Calculated properties

r²SCAN gives nitratine (NaNO3) in R-3c a volume of 12.1 Å³ per atom. In experiments on it, the volume is 12.48 Å³/atom (293 K, diffraction). r²SCAN gives K2Zn2As2Br in I4/mmm a formation energy of -0.86 eV per atom. AMSET without the carriers' screening of phonons (r2SCAN's bands fitted to HSE06's, with spin-orbit coupling) predicts that sulvanite Cu3NbTe4 in P-43m (temperature: 600, bands: hse06, carriers: electrons, doping: 19) has a Seebeck coefficient with 10¹⁹ electrons per cm³ at 600 K by AMSET of -505 μV/K, a ratio of the best axis's peak power factor with electrons at 600 K by AMSET to the worst axis's at that doping of 1.0 and a peak figure of merit with electrons at 600 K for an assumed lattice of 1.48. r²SCAN predicts that a (101)-oriented HoScPd surface in Pnma has a work function of 3.25 eV. r²SCAN gives Re3ON in R-3m a volume of 11.9 Å³ per atom. r²SCAN predicts that SmNiBN in P4/nmm has a shear modulus of 100 GPa and a Young's modulus of 253 GPa. r2SCAN+U predicts that Na2AgCu3O6 in C2/m has a volume of 11.6 Å³ per atom. r²SCAN gives MgZn4InAlO8 in R3m a volume of 11.5 Å³ per atom. optB86b-vdW predicts that Ru2Te2SeS in P21 has a net magnetic moment of 0.00 μB per atom. r2SCAN+rVV10 predicts that PtSiS3 in C2/m has a volume of 20.9 Å³ per atom. r²SCAN gives Rb4K2O in I4/mmm a width of the clear window above the lowest plasmon of 13.93 eV, a width of the hyperbolic range of photon energy of 0.00 eV, a chroma C* of 31, a lightness L* of 82, a redness a* of -3 and a yellowness b* of 31. r²SCAN gives Zn5O4S in P63/mmc a net magnetic moment of 0.00 μB per atom.